First-principles data

Experimentally, undoped Se (grey (trigonal), P3121) has a band gap of 1.8 eV. At the revPBE+D3(BJ) level, neutral Liᵢ in gray selenium (Se) (27 atoms/cell) shows a computed widest gap near the Fermi level of 0.286 eV and a computed gap between filled and empty levels of 0.000 eV. As measured, CdSe (P63mc) has a band gap of 1.74 eV (hexagonal). According to PBEsol, cadmoselite (cadmium selenide) has a computed widest gap near the Fermi level of 0.529 eV and a computed gap between filled and empty levels of 0.529 eV. At the LDA level, MgCd₄Se₃Te₂ (Cm) shows a computed widest gap near the Fermi level of 0.747 eV and a computed gap between filled and empty levels of 0.747 eV. In experiments on WSeS (P3m1), the optical gap is 1.89 eV (film, 1 layer, 4 K, reflectance contrast and photoluminescence). At the r2SCAN+D3(BJ) level, Sb substituting for Se (site 1 of 2) in WSeS (C2/m) (1 in 8) (remark: doubtful: the moment doesn't fit the electron count, so bands are partly filled on this k-mesh) shows a computed widest gap near the Fermi level of 0.998 eV and a computed gap between filled and empty levels of 0.000 eV. According to LDA, a neutral Al-on-B antisite (4-fold site) in InB5Al2N8 (I-4m2) (32-atom cell) has a computed widest gap near the Fermi level of 3.132 eV and a computed gap between filled and empty levels of 3.132 eV. At the LDA level, InGa₃Se₃S (P3m1) shows a computed widest gap near the Fermi level of 0.305 eV and a computed gap between filled and empty levels of 0.305 eV. At the PBEsol level, neutral Liᵢ in ordered Hf₀.₂₅Zr₀.₇₅O₂ (Amm2) (24 atoms/cell) shows a computed widest gap near the Fermi level of 3.715 eV and a computed gap between filled and empty levels of 0.000 eV. At the PBEsol level, neutral Cuᵢ in ordered Ge₂.₅Si₀.₅N₄ (I4̄) (28 atoms/cell) shows a computed widest gap near the Fermi level of 2.040 eV and a computed gap between filled and empty levels of 0.000 eV. According to AM05, Cd_{In} in Sc₂InN₃ (P3̄m1) (1 in every 8 substituted) has a computed widest gap near the Fermi level of 0.778 eV and a computed gap between filled and empty levels of 0.000 eV. At the PBEsol0 level, WMoSSe₃ (P3m1) shows a computed widest gap near the Fermi level of 1.962 eV and a computed gap between filled and empty levels of 1.962 eV. According to HSE06, neutral V_{Mo} in a sheet of MoSTe (in-plane strain ε_xx = ε_yy = +1%, 36 atoms per cell) (remark: doubtful) has a computed widest gap near the Fermi level of 0.469 eV. According to PBE, Sn₂GeSiO₈ (Cmm2) has a computed widest gap near the Fermi level of 1.192 eV and a computed gap between filled and empty levels of 1.192 eV.